Simulation summary

Compound  Symmetry  Case  measured  Theory  Remark  Result
HfTaC2  R-3m  neutral C vacancy, 28-atom host supercell, chemical potentials taken from the elemental phases  -  MACE-MPA-0 (machine-learned potential)  -  formation energy 1.23 eV
C  Fd-3m  (110) surface, 11.4 Å film, hydrogen-capped  -  DFT-HSE06  -  electron affinity 0.93 eV
BaPbS2O8  Pmc21  neutral O vacancy (site 6 of 6), 24-atom cell, from the pure elements  -  optB86b-vdW  doubtful: it includes the strain energy of another functional's geometry  formation energy 2.83 eV
4H-SiC (10-10)  -  H-terminated 5.4 Å slab  -  DFT-r2SCAN  -  electron affinity 1.72 eV
BiInSb2Te6  Cm  ultrathin sheet, 1-layer-thick film  -  PBE+D3(BJ)  doubtful  electron affinity 4.58 eV
Ge4S2SeTe  Pm  -  -  r2SCAN+rVV10  -  lattice constant a 4.582 Å; lattice constant b 3.795 Å; lattice constant c 10.93 Å; β of the conventional cell 90.09 °
marcasite-type FeSe2  -  -  a = 4.783, b = 5.777, c = 3.579 Å (50 K, diffraction, on the paper's own axes), density = 7.12 g/cm³ (marcasite, X-ray diffraction)  DFT-PBE  doubtful  lattice constant a 4.804 Å; lattice constant b 5.781 Å; lattice constant c 3.600 Å; density 7.101 g/cm³; mean distance to the nearest neighbour 2.369 Å; shortest distance between two atoms 2.369 Å
SrSnSe2  R-3m  (11-20) surface, 4.4 Å film  -  DFT-PBEsol  -  ionization energy 4.49 eV
NiCu5  C2/m  -  -  r2SCAN+rVV10  -  computed band gap 0.00 eV
NaCl-type YbTe (001)  -  12.5 Å thick layer  -  HSE03  4f levels left out  electron affinity 3.02 eV
Al7PAs6  R3m  neutral Al-on-As antisite defect (site 4 of 6), supercell size: 56 atoms  -  DFT-PBE  -  computed gap between filled and empty levels 0.000 eV
epsilon-FeSi  -  -  formation enthalpy = -19.2 kcal/mol (298 K, listed as formation energy)  SevenNet-0 (machine-learned potential)  -  formation energy -0.57 eV/atom
Ga2BSb3  Cc  -  -  DFT (LDA)  -  mean distance from Sb to its nearest neighbour 2.274 Å
vacancy-ordered double perovskite Rb2TiCl6  -  -  -  DFT-PBEsol  -  computed smallest direct gap 2.130 eV
Sb6Se2Te7  C2/m  ultrathin sheet, 2-layer slab  -  r2SCAN+D3(BJ)  -  mean distance to the nearest neighbour 2.913 Å; height between the outermost atoms 17.71 Å; mean spacing of the layers 10.25 Å
YRu3B2  P6/mmm  -  -  DFT-PBEsol  -  density of states within about 0.4 eV of the Fermi level 0.681 states/eV per atom